Calculated properties

ZrGeO4 (zirconium orthogermanate) in No. 115 | DFT-PBE | enthalpy of formation -2.28 eV/atom
Ni3Ta2O8 in No. 2 | PBE+U | enthalpy of formation -2.39 eV/atom
ScGe2SbTe5 in P3m1 | SevenNet-l3i5 (machine-learned potential) (remark: doubtful: it includes the strain energy of another functional's geometry) | enthalpy of formation -0.40 eV/atom
In2AlSb3 in No. 119 | DFT-PBEsol | enthalpy of formation -0.08 eV/atom
Sr2ZnTeO6 in No. 12 | SevenNet-0+D3(BJ) (machine-learned potential) | enthalpy of formation -2.15 eV/atom
In4SeS3 in No. 156 | PBE+D3(BJ) | enthalpy of formation -0.56 eV/atom
CoIn2F8 in No. 14 | PBE+U | enthalpy of formation -2.61 eV/atom
Sr2TiSnO6 in No. 12 | SevenNet-0+D3(BJ) (machine-learned potential) | enthalpy of formation -2.83 eV/atom
PbGeSi4N8 in No. 82 | PET-OMat-S (machine-learned potential) | enthalpy of formation -0.48 eV/atom
Si3GeN4SeO in P1, P1 order with 38% unlike pairs | DFT-r2SCAN (remark: doubtful: it includes the strain energy of another functional's geometry) | enthalpy of formation -1.15 eV/atom
ZnCo6P4 in P-6m2 | DFT-PBEsol | enthalpy of formation -0.63 eV/atom
Al12P6As3BiSb2 in No. 1 | DFT-PBE (remark: doubtful: it includes the strain energy of another functional's geometry) | enthalpy of formation -0.40 eV/atom
GeSi2N4 in No. 6 | PET-OMat-S (machine-learned potential) | enthalpy of formation -0.79 eV/atom
TaBaSe2 in No. 187 | DFT (LDA) (remark: doubtful: it includes the strain energy of another functional's geometry) | enthalpy of formation -0.74 eV/atom
ZnMn2S4 in No. 227 | DFT-PBE (remark: doubtful) | enthalpy of formation -0.64 eV/atom
Ge5S4Se in No. 139 | PET-OMat-S (machine-learned potential) | enthalpy of formation -0.20 eV/atom
ScPb2TaO6 in No. 38 | rev-vdW-DF2 (remark: doubtful: it includes the strain energy of another functional's geometry) | enthalpy of formation -2.56 eV/atom
MgLi2 in No. 227 | PET-MAD-S 1.6 (machine-learned potential) | enthalpy of formation 0.00 eV/atom
GeBiSbTe4 in No. 10 | DFT (LDA) (remark: doubtful: it includes the strain energy of another functional's geometry) | enthalpy of formation 0.00 eV/atom
ferroelectric lithium metatantalate | DFT-PBE (remark: doubtful: it includes the strain energy of another functional's geometry) | enthalpy of formation -2.71 eV/atom; vs expt.: formation enthalpy -1416 kJ/mol, or -2.935 eV/atom (rhombohedral, powder, 298 K, oxide melt solution calorimetry with thermochemical cycle)
YSc2Ga3N6 in P3m1 | PET-OMAD-S (machine-learned potential) | enthalpy of formation -1.03 eV/atom
LiDy4MnCd2 in No. 166 | SevenNet-l3i5 (machine-learned potential) | enthalpy of formation -0.08 eV/atom
InGa5PSb5 in No. 25 | optB88-vdW (remark: doubtful: it includes the strain energy of another functional's geometry) | enthalpy of formation -0.13 eV/atom
SnV3Ge4 in No. 215 | DFT-PBEsol | enthalpy of formation 0.80 eV/atom